rhombohedral SrTl₂O₂ (strontium thallium oxide) (space group R-3m, #166), Pb incorporated on the Tl sublattice (PbTl), 1 in 14
functional: r2SCAN+D3(BJ)
remark: doubtful
cell parameter along the c axis: 27.67 Å

tetragonal TaAs (tantalum arsenide) (space group I4₁md, #109), Cd incorporated on the Ta sublattice (CdTa), 25% Cd
functional: r2SCAN
cell parameter along the c axis: 12.15 Å
average distance from the impurity site to the 6 nearest atoms: 2.736 Å
per-atom volume change ΔV/V0: 6.843 %

tetragonal intermetallic RhPtNiAl₃ (space group P4mm, #99), Cd incorporated on the Al sublattice (CdAl) (next to 6 Al, 4 Pt and 4 Rh), 1 in 12
functional: r2SCAN
remark: doubtful: two programs disagree under PBEsol
cell parameter along the c axis: 9.343 Å

tetragonal BaMoO₄, Gd incorporated on the Mo sublattice (GdMo), 1 in 4
functional: PBEsol
cell parameter along the c axis: 12.41 Å
average distance from the impurity site to the 4 nearest atoms: 2.124 Å
per-atom volume change ΔV/V0: 2.216 %

stannite Cu₂HgSiTe₄ (space group I-42m, #121), Au incorporated on the Hg sublattice (AuHg), 1 in 5
functional: r2SCAN
remark: doubtful: two programs disagree under PBEsol
cell parameter along the c axis: 11.83 Å

tetragonal YVGe (yttrium vanadium germanide) (space group P4/nmm, #129)
functional: PBEsol
remark: doubtful
cell parameter along the c axis: 7.596 Å

trigonal YCu₃P₂ (yttrium copper phosphide) (space group P-3m1, #164), Zn incorporated on the Cu sublattice (ZnCu) (7-fold site), 16.7% Zn
functional: PBEsol
remark: doubtful
cell parameter along the c axis: 6.575 Å

triclinic CaHBr₂ (space group P-1, #2), Cl incorporated on the Br sublattice (ClBr) (site 2 of 2), 1 in 16
functional: HSE06
remark: doubtful: the cell may not be fully relaxed
cell parameter along the c axis: 10.19 Å
per-atom volume change ΔV/V0: 0.789 %

rhombohedral RbTcF₆ (rubidium technetium fluoride) (space group R-3m, #166)
functional: r2SCAN
remark: doubtful: two programs disagree under PBEsol
cell parameter along the c axis: 7.544 Å
average distance between Rb and its 12 nearest neighbours: 2.991 Å

monoclinic BaAuSbTe₃ (space group P2₁/m, #11), As incorporated on the Te sublattice (AsTe) (next to 1 Au and 2 Sb), 1 in 12
functional: r2SCAN
remark: doubtful: the cells may differ in a second way, such as a distortion that only some of them made, so their differences needn't come from the stated change
cell parameter along the c axis: 10.12 Å
per-atom volume change ΔV/V0: 1.460 %

tetragonal Ge (space group P4₃2₁2, #96), substitutional Te dopant (TeGe) (site 2 of 2), 8.33% Te
functional: r2SCAN
cell parameter along the c axis: 7.271 Å
average distance from the impurity site to the 4 nearest atoms: 2.915 Å
per-atom volume change ΔV/V0: 7.298 %

Na2PdH4 (space group I4/mmm), Fe substituting for Pd, 1 in 4
functional: r2SCAN
remark: doubtful
cell parameter along the c axis: 6.449 Å
per-atom volume change ΔV/V0: -0.375 %

scheelite LuVO₄, Ag incorporated on the vanadium sublattice (Ag_V), 1 in 4
functional: r2SCAN
cell parameter along the c axis: 10.81 Å
average distance from the impurity site to the 4 nearest atoms: 1.966 Å
per-atom volume change ΔV/V0: 0.474 %

trigonal Ga₅Al₃Te₃Se₅ (space group P3m1, #156), In incorporated on the Ga sublattice (InGa) (site 4 of 5), 1 in 15
functional: r2SCAN+D3(BJ)
remark: doubtful
cell parameter along the c axis: 33.16 Å

monoclinic Pb₅Cd₂Se₂Te₅ (space group Cm, #8), As incorporated on the Te sublattice (AsTe) (site 4 of 5), 1 in 15
functional: r2SCAN
cell parameter along the c axis: 25.66 Å
average distance from the impurity site to the 6 nearest atoms: 2.925 Å

hexagonal YSi₂, Ir incorporated on the Si sublattice (IrSi), 3.12% Ir
functional: r2SCAN
cell parameter along the c axis: 4.010 Å
average distance from the impurity site to the 3 nearest atoms: 2.298 Å
per-atom volume change ΔV/V0: -0.202 %

O1-NiO2 (space group P-3m1), Si substituting for Ni, 1 in 9
functional: r2SCAN+D3(BJ)
remark: doubtful
cell parameter along the c axis: 4.431 Å

rhombohedral Te₄O₉ (space group R-3, #148)
functional: r2SCAN+rVV10
remark: doubtful: two programs disagree under rev-vdW-DF2
cell parameter along the c axis: 14.43 Å
experiment: a = 9.32, c = 14.486 Å (diffraction)

rhombohedral intermetallic Pd₄In₃ (space group R-3, #148), Al incorporated on the In sublattice (AlIn), 1 in 12
functional: r2SCAN
cell parameter along the c axis: 5.584 Å
average distance from the impurity site to the 14 nearest atoms: 2.928 Å
per-atom volume change ΔV/V0: -1.271 %

tetragonal Ti₅Se₄ (titanium selenide) (space group I4/m, #87), Na incorporated on the Ti sublattice (NaTi) (7-fold site), 20% Na
functional: r2SCAN
cell parameter along the c axis: 3.627 Å
average distance from the impurity site to the 7 nearest atoms: 2.918 Å

trigonal InSiTe₃ (space group P-31m, #162), Be incorporated on the Te sublattice (BeTe), 1 in 18
functional: r2SCAN+D3(BJ)
cell parameter along the c axis: 7.164 Å
average nearest-neighbor distance at the doped site: 2.233 Å
per-atom volume change ΔV/V0: -0.729 %

tetragonal Ag₆GeSO₈ (space group I4₁/amd, #141), Mg incorporated on the Ag sublattice (MgAg) (4-fold site), 1 in 12
functional: r2SCAN
cell parameter along the c axis: 18.92 Å
average distance from the impurity site to the 4 nearest atoms: 2.090 Å
per-atom volume change ΔV/V0: 1.105 %

monoclinic SrMgZn₂Si₂ (strontium magnesium zinc silicide) (space group C2/m, #12)
functional: PBEsol
cell parameter along the c axis: 7.659 Å
mass per unit volume: 4.239 g/cm3
nearest-neighbor distance averaged over all atoms: 2.632 Å
average distance between Zn and its 3 nearest neighbours: 2.440 Å

tetragonal TiS₂ (titanium sulfide) (space group I4₁/amd, #141), Sb incorporated on the Ti sublattice (SbTi), 1 in 8
functional: PBEsol
cell parameter along the c axis: 9.748 Å
average distance from the impurity site to the 6 nearest atoms: 2.564 Å
per-atom volume change ΔV/V0: 4.111 %

α-V2O5 (space group Pmmn), H substituting for O (1-fold site), 10% H
functional: r2SCAN
remark: doubtful
cell parameter along the c axis: 4.067 Å
average nearest-neighbor distance at the doped site: 1.638 Å

tetragonal intermetallic BaAu₂Bi₄ (space group P4₂/mnm, #136), Mg incorporated on the Bi sublattice (MgBi), 12.5% Mg
functional: r2SCAN
cell parameter along the c axis: 4.670 Å
average distance from the impurity site to the 4 nearest atoms: 2.901 Å
per-atom volume change ΔV/V0: -2.463 %

trigonal HgTe (mercury telluride) (space group P3₂21, #154), Zr incorporated on the Hg sublattice (ZrHg), 1 in 12
functional: PBEsol
cell parameter along the c axis: 10.45 Å
average distance from the impurity site to the 2 nearest atoms: 2.881 Å

HfGeO4 (space group I41/a), Ir substituting for Ge, 25% Ir
functional: HSE06
cell parameter along the c axis: 10.44 Å
average distance from the impurity site to the 4 nearest atoms: 1.947 Å
per-atom volume change ΔV/V0: 1.374 %

rhombohedral CdBi₂PbO₆ (cadmium bismuth lead oxide) (space group R3, #146), F incorporated on the O sublattice (FO) (site 1 of 2), 1 in 24
functional: HSE06
remark: doubtful: the cells may differ in a second way, such as a distortion that only some of them made, so their differences needn't come from the stated change
cell parameter along the c axis: 15.35 Å
per-atom volume change ΔV/V0: 3.721 %

orthorhombic MoSi₃C₄ (space group Fmm2, #42)
functional: r2SCAN
cell parameter along the c axis: 8.941 Å
mass per unit volume: 4.203 g/cm3
nearest-neighbor distance averaged over all atoms: 1.918 Å
average distance between Mo and its 4 nearest neighbours: 2.062 Å

hexagonal InGaS₃ (indium gallium sulfide) (space group P6₁, #169), Ir incorporated on the In sublattice (IrIn), 1 in 6
functional: HSE06
cell parameter along the c axis: 17.97 Å
average distance from the impurity site to the 5 nearest atoms: 2.341 Å
per-atom volume change ΔV/V0: -1.279 %

chalcopyrite AgAlSe2 (space group I-42d), Ge substituting for Se, 1 in 16
functional: HSE06
cell parameter along the c axis: 11.02 Å
average distance from the impurity site to the 4 nearest atoms: 2.506 Å
per-atom volume change ΔV/V0: -0.247 %